DFT results

[PBE+D3(BJ)] In3P2As in P3m1: bulk modulus = 61 GPa
[GGA-PBEsol] CrNb3N4 in Imm2, under biaxial strain of -1.5% in the (010) plane: volume = 9.8 Å³ per atom
[PET-OMat-S (machine-learned potential)] CoVSi2 in P4/mmm: energy of formation = -0.34 eV per atom
[LDA] TiHf3SSe7, sheet, biaxial in-plane strain ε = +1%: electron affinity = 5.54 eV
[MACE-MPA-0 (machine-learned potential)] chromium(III) telluride in R-3, under biaxial strain of +0.5% in the (11-20) plane: volume = 25.9 Å³ per atom [lab value: unstrained Cr2Te3 (P-31c): volume 24.27 Å³/atom (diffraction)]
[HSE06@PBE] SiC in F-43m, on the lattice of GeC: calculated smallest direct gap = 5.536 eV [lab value: unstrained SiC (3C, F-43m): smallest direct gap 6.0 eV (298 K)]
[HSE] GeSnSe4, sheet (remark: doubtful: the step to a band edge, which was taken from another method's bands, may not hold here): calculated smallest direct gap = 1.029 eV
[PET-OMAD-S (machine-learned potential)] SnGe in P63mc: elastic constant C44 = 22.19 GPa, Poisson's ratio (Hill average) = 0.281, Vickers hardness (empirical estimate) = 3.690 GPa, longitudinal speed of sound in a polycrystal = 3.791 km/s, transverse speed of sound in a polycrystal = 2.094 km/s, elastic Debye temperature = 227.4 K
[MACE-MPA-0 (machine-learned potential)] silica in P6222: energy relative to the Cm structure = 1.05 meV/atom
[r²SCAN] Ni in Fm-3m: net moment = 0.73 μB per atom [lab value: saturation moment per atom 0.6 μB (bulk value)]
[r2SCAN+D3(BJ)] Nb3WSe7Te in P3m1: volume = 22.3 Å³ per atom
[r²SCAN] Si5Ge3 in P-43m: bulk modulus = 88 GPa
[GGA-PBE] VMgSrO4 in I4mm, at 15 GPa: net moment = 0.12 μB per atom
[PBE+D3(BJ)] Ga2NP in P-6m2: energy of formation = 0.43 eV per atom
[TPSS] NbBiBa2O6 in I4/m: hole mass (harmonic mean over directions) = 0.396 m_e
[GGA-PBEsol] TiCoY2O6 in P4/mmm: density of states within about 0.2 eV of the Fermi level = 0.164 states/eV per atom, largest spin moment on one atom = 0.718 μB